When Li2MnBr5 in Cm is calculated with mBEEF, the largest spin moment on one atom is 3.913 μB.
We ran HSE06 on a freestanding sheet of Fe₂Ga₂S₅ in P6₃/mmc, No. 194 (2 layers) (remark: not the ground state) and found that its largest spin moment on one atom is 3.643 μB.
We ran r2SCAN on the neutral Zn vacancy in zinc gallium oxide in Imma, No. 74 (28-atom cell) and found that its largest spin moment on one atom is 0.255 μB.
When EuHgGeSe₄ in Ama2, No. 40 is calculated with TASK, the largest spin moment on one atom is 6.545 μB.
When copper(II) metavanadate in P-1, No. 2 is calculated with WC, the largest spin moment on one atom is 0.524 μB. In the lab, it shows an ordered moment of 0.7 μB (triclinic, for Cu, 0 K, powder neutron diffraction with NMR extrapolation).
When a sheet of MnAlTe4 in P2/m (1 layer) is calculated with HSE06, the largest spin moment on one atom is 3.797 μB.
We ran GAM on vanadium incorporated on the Pt sublattice in 1T-platinum disulphide in P-3m1, No. 164 (16.7% V) and found that its largest spin moment on one atom is 1.626 μB.
When the (111) surface of Cs2UBr6 in Fm-3m (19.1 Å film) is calculated with PBEsol, the largest spin moment on one atom is 1.926 μB.
We ran LDA on Rb3CrH6 in Fm-3m and found that its largest spin moment on one atom is 2.872 μB.
When BaSr2FeO5 in Immm is calculated with r2SCAN, the largest spin moment on one atom is 3.392 μB.
When orthorhombic copper metagermanate in Pmma, No. 51 is calculated with r2SCAN (remark: not the ground state), the largest spin moment on one atom is 0.712 μB.
We ran PBEsol on CdCrF₆ in R-3, No. 148 and found that its largest spin moment on one atom is 1.700 μB.
We ran r2SCAN on the neutral Pt vacancy (site 3 of 3) in Co₃Pt₅ in Cmmm, No. 65 (32-atom cell) and found that its largest spin moment on one atom is 2.294 μB.
When the CoAs₂O₆(10-11) surface in P-31m, No. 162 (6.1 Å film) is calculated with PBEsol (remark: not the ground state), the largest spin moment on one atom is 2.455 μB.
We ran HISS on Rb2NaMnH6 in P-3m1 (remark: doubtful: the result may have an error that comes from the set-up or the analysis) and found that its largest spin moment on one atom is 1.765 μB.
When HoSF in P4/nmm is calculated with r2SCAN (remark: doubtful: the run may have ended in a false, metastable or unconverged electronic or spin state), the largest spin moment on one atom is 3.859 μB.
We ran LDA+U on potassium trifluoromanganate in I4/mcm, No. 140 (remark: not the ground state) and found that its largest spin moment on one atom is 4.548 μB. In the lab, KMnF3 (Pnma) shows an ordered moment of 4.8 μB (for Mn, 10 K, neutron powder diffraction).
When CsInVCl₆ in P312, No. 149 is calculated with r2SCAN (remark: not the ground state), the largest spin moment on one atom is 2.575 μB.
When the CuVO₃(010) surface in Cm, No. 8 (7.8 Å film) is calculated with PBEsol, the largest spin moment on one atom is 0.395 μB.
We ran HSE06 on As incorporated on the Se sublattice (next to 3 Ba, 2 Ca and 1 Sr) in ordered Ba₀.₅Sr₀.₂₅Ca₀.₂₅Se in P2/m, No. 10 (1 in 24) (remark: doubtful: differences from other cells or methods may come from unequal k-meshes, smearings or other settings) and found that its largest spin moment on one atom is 0.607 μB.
When the PdNiF₆(10-10) surface in R-3, No. 148 (7.1 Å film) is calculated with r2SCAN+rVV10, the largest spin moment on one atom is 1.739 μB.
We ran PBEsol on Np₄SO₃ in Pm-3m, No. 221 and found that its largest spin moment on one atom is 3.158 μB.
When the Ti₃In(110) surface in Fm-3m, No. 225 (6.9 Å film) is calculated with AM05 (remark: doubtful: the cell's symmetry or starting geometry may have kept it from a lower structure), the largest spin moment on one atom is 1.323 μB.
We ran r2SCAN+rVV10 on trirutile-type nickel tantalate and found that its largest spin moment on one atom is 1.686 μB. Experimentally, it has an ordered moment of 1.6 μB (for Ni, 1.5 K, neutron powder diffraction).
When chromium antimony trisulfide in Pnma, No. 62 is calculated with PBEsol, the largest spin moment on one atom is 2.712 μB. Measurements on it find an ordered moment of 2.37 μB (for Cr, neutron powder diffraction).
When cubic GdNiSb is calculated with HSE06, the largest spin moment on one atom is 6.917 μB.
We ran r2SCAN on the CsVMo₂O₈(10-10) surface in P-3m1, No. 164 (4.9 Å film) and found that its largest spin moment on one atom is 0.354 μB.
When the TiVO₄(110) surface in Pmc2₁, No. 26 (10.4 Å film) is calculated with r2SCAN, the largest spin moment on one atom is 0.926 μB.
When SrRuAlO₆ in P312, No. 149 is calculated with r2SCAN, the largest spin moment on one atom is 0.616 μB.
We ran PBEsol on Y₂MnS₄ in I4₁/amd, No. 141 and found that its largest spin moment on one atom is 4.199 μB.
When nickel(II) selenate in Cmcm, No. 63 is calculated with SCAN+rVV10, the largest spin moment on one atom is 1.711 μB.
When Na₂Fe₂OSe₂ in I4/mmm, No. 139 is calculated with HSE06, the largest spin moment on one atom is 3.569 μB. In the lab, it shows an ordered moment of 3 μB (powder, for Fe, 57Fe Mössbauer hyperfine field extrapolated to 0 K).